Calculated properties

1. tetragonal ZnMg3O4 in P4/mmm, No. 123: hybrid DFT (HSE06) computed Eg (direct) 5.312 eV
2. rutile FeF2 in P42/mnm: r²SCAN0 computed Eg (direct) 4.935 eV, max. atomic spin moment ms 3.754 μ_B [experimental value: ordered moment 3.93 μB (rutile, single crystal, for Fe, high-energy nonresonant magnetic x-ray diffraction)]
3. rutile TiO2: GW (G0W0@PBE) computed Eg (direct) 3.123 eV [experimental value: smallest direct gap 3.2 eV (rutile)]
4. zinc blende SnC: r²SCAN+SOC computed Eg (direct) 1.025 eV
5. tetragonal AgCuI2 in P-4m2, No. 115: DFT-PBEsol computed Eg (direct) 1.017 eV
6. trigonal AlInN2 in P3m1, No. 156, uniaxial [0001] strain of +1.5%: hybrid DFT (HSE06) computed Eg (direct) 1.608 eV [experimental value: Al0.5In0.5N (alloy, wurtzite, P63mc): optical gap 2.56 eV (film, sputtered on sapphire, degenerate n-type 10^20-10^21 cm-3, Burstein-Moss shifted)]
7. tetragonal ZnMg4O5 in I4/m, No. 87: DFT-PBE computed Eg (direct) 3.646 eV
8. cubic BaTiO3 in Pm-3m, +2% uniaxial strain along [001]: GW (G0W0@PBE) computed Eg (direct) 3.166 eV [experimental value: unstrained BaTiO3 (Pm-3m): band gap 3.41 eV (thermal gap from high-temperature equilibrium conductivity (above 600 C), conductivity minimum vs PO2)]
9. cubic KF in Fm-3m, No. 225, +1.5% strain along [111], no Poisson relaxation: HSE06@PBE computed Eg (direct) 8.325 eV [experimental value: unstrained KF (Fm-3m): band gap 10.8 eV]
10. cubic Bi2O3 in Fd-3m, No. 227: mBJ computed Eg (direct) 3.918 eV [experimental value: Bi2O3 (β, tetragonal, P-421c): band gap 2.58 eV]
11. ScSb3Se2Te4, two-dimensional crystal, uniaxial strain εyy = +4.8%, y in-plane and ⊥ shortest lattice vector: hybrid DFT (HSE06) computed Eg (direct) 1.490 eV
12. Hf2ZrTiN4Br4, sheet, +2.25% biaxial strain in its plane: hybrid DFT (HSE06) computed Eg (direct) 2.344 eV
13. W3MoS8 in P-6m2, -1.5% biaxial strain in the (0001) plane: HSE06@PBE computed Eg (direct) 2.289 eV [experimental value: Mo0.25W0.75S2 (alloy, P63/mmc): optical gap 1.9 eV (1 layer, reflectance contrast at room temperature)]
14. K2NiF4-type ZrBa2O4: GW (G0W0@PBE) computed Eg (direct) 4.807 eV
15. Ca3SiS in P3m1: DFT (LDA) computed Eg (direct) 0.731 eV
16. CdSnO3 in R32: HSE06@PBE computed Eg (direct) 2.129 eV [experimental value: CdSnO3 (Pnma): band gap 3.0 eV (powder)]
17. CaCdHg6S8 in P-42m, at 2 GPa: DFT-PBE computed Eg (direct) 0.287 eV
18. tetragonal SnSi2 in I-4m2, No. 119, (001)-plane biaxial strain: -2.25%: HSE06@PBE (remark: doubtful: the step to a band edge, which was taken from another method's bands, may not hold here) computed Eg (direct) 0.858 eV
19. dolomite (MgCaC2O6), (0001)-plane biaxial strain: -3.6%: GW (G0W0@PBE) computed Eg (direct) 8.878 eV
20. wurtzite AlP in P6_3mc, No. 186: GW (G0W0@PBEsol) computed Eg (direct) 3.326 eV [experimental value: AlP (F-43m): smallest direct gap 3.62 eV (experimental value from Madelung's handbook)]
21. TeSO6 in R-3, at 4.5 GPa: GW (G0W0@PBEsol) computed Eg (direct) 3.110 eV
22. tetragonal PbZrSr2O6 in P4/mmm, No. 123: DFT-PBEsol computed Eg (direct) 1.029 eV
23. monoclinic K2Ge2Br3I3 in Cm, No. 8: HSE06@PBE computed Eg (direct) 0.919 eV
24. tetragonal In2PAs in P-4m2, No. 115: SCAN computed Eg (direct) 0.459 eV